Simulation summary

Calculations on Cr2(SO4)3 [R-3] with B3LYP yield a cell parameter a of 8.272 Å and a c-axis lattice parameter of 22.204 Å. Experimentally, Cr2(SO4)3 (R-3) has a = 8.132, c = 21.943 Å (hexagonal). Calculations on diaoyudaoite (sodium beta-alumina) with BEEF-vdW yield an atomic volume of 10.9 Å3/atom. Experiment gives it a volume of 10.53 Å³/atom (diffraction). With LAK, we obtain for Y3Ga5O12 [Ia-3d] a longitudinal elastic wave velocity of 7.21 km/s, a transverse sound velocity vt of 4.05 km/s and a Debye temperature of 588 K. When it is measured, the Debye temperature is 585 K (garnet, from elastic constants). With r2SCAN, we obtain for AgIO3 (silver iodate) [Pca21, orthorhombic] an atomic volume of 15.7 Å3/atom. Experiment gives it a volume of 15.94 Å³/atom (diffraction). Calculations on hexagonal FeGe [P6/mmm] with PBE0 yield an enthalpy of formation of 0.01 eV per atom. With B3LYP, we obtain for columbite manganese niobate a local spin moment on Mn of 4.23 μB. With RPA, we obtain for L10 iron platinum [P4/mmm, tetragonal] (r2SCAN-optimized structure) an enthalpy of formation of -0.36 eV per atom. When it is measured, the formation enthalpy is -45.9 kJ/mol, or -0.238 eV per atom (give or take 0.02). With rev-vdW-DF2, we obtain for L12 CrPt3 [Pm-3m] a cell parameter a of 3.893 Å. In the lab, CrPt3 (Pm-3m) shows a = 3.874 Å (quoted Cr-Cr distance along the cube edge). With r²SCAN+D4, we obtain for B3 beryllium sulphide an enthalpy of formation of -1.25 eV per atom. As measured, it has a formation enthalpy of -56.1 kcal/mol (sphalerite, powder). With BEEF-vdW, we obtain for Cs2Ba3(P2O7)2 [P212121] an enthalpy of formation of -2.67 eV per atom. Calculations on half-Heusler HfPdSn with revPBE+D3 yield an enthalpy of formation of -0.67 eV per atom. With revPBE+D3, we obtain for gamma-titanium aluminide [P4/mmm, tetragonal] an atomic volume of 15.2 Å3/atom. With optB88-vdW, we obtain for layered LiCoO2 [R-3m] a C33 of 226 GPa, a C44 of 60.4 GPa and a C66 of 128 GPa. Calculations on Ge2Na2Se6Zn [I4/mcm, tetragonal] (r2SCAN+rVV10 optimized structure) with r²SCAN+rVV10 with independent particles and HSE06's gap, where absorption reaches 1 per μm (remark: by direct transitions alone, 0.63 eV above the indirect gap) yield a theoretical Eg (optical) of 2.86 eV. Experiment gives Ge2Na2Se6Zn (tetragonal) a band gap of 2.36 eV. Calculations on scandium aluminate perovskite [Pnma, orthorhombic] with AM05 yield a C33 of 388 GPa, a C44 of 116 GPa and a C66 of 155 GPa. Calculations on olivine-type cadmium orthogermanate [Pnma, orthorhombic] with HSE06 yield an atomic volume of 13.8 Å3/atom. Measurements on it find a volume of 13.54 Å³/atom (diffraction).